First-principles data

Calculations on TiCo2Ge (Fm-3m) with WC yield a theoretical band gap of 0.00 eV.

With HISS, we obtain for TlPbCsCl<sub>6</sub> (P312) ((11-20) in-plane biaxial strain of +1%) a theoretical band gap of 3.49 eV.

With HSE06, we obtain for Ag<sub>2</sub>InSb (Pmmm) a theoretical band gap of 0.00 eV.

With RS-DDH+SOC, we obtain for PbIn4P4Se (R3m) a theoretical band gap of 0.77 eV.

Calculations on SrCaNi2Si2 (P4mm) with PBEsol yield a theoretical band gap of 0.00 eV.

Calculations on Cu<sub>2</sub>Te (C2/m) with HSE06+D3(BJ) yield a theoretical band gap of 0.00 eV. As measured, Cu2Te (phase not stated) has an optical gap of 1.08 eV.

Calculations on Ir<sub>3</sub>Ti (R-3m) with TPSS yield a theoretical band gap of 0.00 eV.

Calculations on Hf<sub>3</sub>Sr<sub>2</sub>S<sub>8</sub> (C2/m) with M08-HX yield a theoretical band gap of 4.91 eV.

With PBEsol, we obtain for GaAg<sub>2</sub>Ca<sub>3</sub> (Cmmm) a theoretical band gap of 0.00 eV.

Calculations on HfZrS2Te2 (Cm) (-1% biaxial strain in the (100) plane) with HSE06+D3(BJ) yield a theoretical band gap of 0.00 eV.

With HSE06, we obtain for BaNbNO2 (P4mm) (on the lattice of SrNbNO2) a theoretical band gap of 2.85 eV. In the lab, unstrained BaNbNO2 (alloy, Pm-3m) shows a band gap of 1.7 eV.

With r²SCAN, we obtain for CaSrNI (P6<sub>3</sub>mc) a theoretical band gap of 2.54 eV.

With PBEsol, we obtain for CoMnCaP<sub>2</sub> (I-4m2) a theoretical band gap of 0.00 eV.

With LC-ωPBE, we obtain for cubic Ca<sub>2</sub>Ge ((001) in-plane biaxial strain of -1.5%) a theoretical band gap of 4.73 eV.

Calculations on CuIr<sub>2</sub>Nb (P4/mmm) with HISS yield a theoretical band gap of 0.00 eV.

With r2SCANh, we obtain for OsRbF<sub>6</sub> (R-3) a theoretical band gap of 3.26 eV.

Calculations on VTaCN (P6<sub>3</sub>mc) with r2SCAN+SOC yield a theoretical band gap of 0.00 eV.

Calculations on hexagonal Sb<sub>2</sub>Te ((0001) in-plane biaxial strain of +3%) with LDA yield a theoretical band gap of 0.00 eV.

With PBEsol+DMFT, we obtain for Ni<sub>3</sub>PtFeMn (P4mm) a theoretical band gap of 0.00 eV.

With HSE06, we obtain for AlBN<sub>2</sub> (R3m) a theoretical band gap of 4.55 eV.

Calculations on VNb<sub>5</sub> (C2/m) with HSE06 yield a theoretical band gap of 0.00 eV.

Calculations on Cu<sub>2</sub>ScCaSi<sub>2</sub> (P-3m1) with LDA yield a theoretical band gap of 0.00 eV.

Calculations on Al<sub>4</sub>Ru<sub>2</sub>Ti<sub>3</sub>Sc<sub>3</sub> (I4/mmm) (+4.5% shear, axes [100] and [001]) with r²SCAN yield a theoretical band gap of 0.00 eV.

Calculations on TiMoSe<sub>4</sub> (P-6m2) with HSE06 (remark: doubtful: the gap is so narrow that the bands may be crossed or inverted) yield a theoretical band gap of 0.13 eV.